Q: What does HSE06 give for Ge1 Lu3 S2 (P-3m1, no. 164) (at the lattice parameters of Sc3GeS2)?
A: The N(E) within ~0.2 eV of EF is 0.261 states/eV per atom.

Task: estimate the r²SCAN result for Ge1 Se3 Sr2 (P-3m1, no. 164).
Answer: electron effective mass m* 0.28 m₀

Task: estimate the PBEsol result for Hg1 Se2 Zn1 (Cm, no. 8) (+1% uniaxial strain parallel to [001]).
Answer: lowest zone-centre optic mode frequency (negative when imaginary) 19.32 cm^-1

Task: estimate the PBEsol result for Cu1 Sn1 Zr1 (P-6m2, no. 187) (remark: doubtful).
Answer: resistivity ρ at 300 K 104.3 uOhm cm

Task: estimate the MACE-MPA-0 (machine-learned potential) result for Ti3MoSi2 (Fmm2).
Answer: volume per atom 15.0 A^3/atom

Task: estimate the PET-OMAD-S (machine-learned potential) result for ZnLaAg2 (R-3m).
Answer: elastic modulus C44 18.63 GPa, νH 0.363, speed of sound (longitudinal, polycrystalline) 3.356 km s⁻¹, speed of sound (shear waves, polycrystal) 1.554 km s⁻¹ and ΘD (elastic) 185.7 K

Task: estimate the MACE-MPA-0 (machine-learned potential) result for Cd1 Mn1 Se2 (R-3m, no. 166) (remark: doubtful: it relaxed to a cell whose proportions differ from the given one's by over 8%; without LO-TO splitting).
Answer: highest-frequency Γ mode without LO–TO splitting 270 cm^-1

Task: estimate the PET-OMat-S (machine-learned potential) result for Ir4 P4 S1 Te3 (R3, no. 146).
Answer: VRH shear modulus G 99.15 GPa, modulus of elasticity (Hill average) 247.1 GPa, highest Gamma-point phonon wavenumber of the calculated cell 391.8 cm^-1, ΔH_mix relative to IrPTe (P213) and IrPS (P213) 58.02 meV atom⁻¹, νH 0.246 and speed of sound (longitudinal, polycrystalline) 5.414 km s⁻¹

Q: What does MACE-MPA-0+D3(BJ) (machine-learned potential) give for alpha-Bi2SeO5 (+1.6% uniaxial strain parallel to [001])?
A: The volume per atom is 16.2 A^3/atom.
Measurements on unstrained Bi2SeO5 (Aem2) find a volume of 15.91 Å³/atom (293 K, diffraction).

Q: What does PBEsol give for Cd3 Mg3 Se1 Te5 (P3m1, no. 156)?
A: The ΔHf is -0.64 eV per atom.

Task: estimate the r²SCAN result for As3 Cd2 P1 Sn2 (C2, no. 5).
Answer: ΔHf -0.20 eV per atom

Task: estimate the r2SCAN+D3(BJ) result for Al2 Br1 Cl1 Se2 (Cm, no. 8).
Answer: electron effective mass m* 0.43 m₀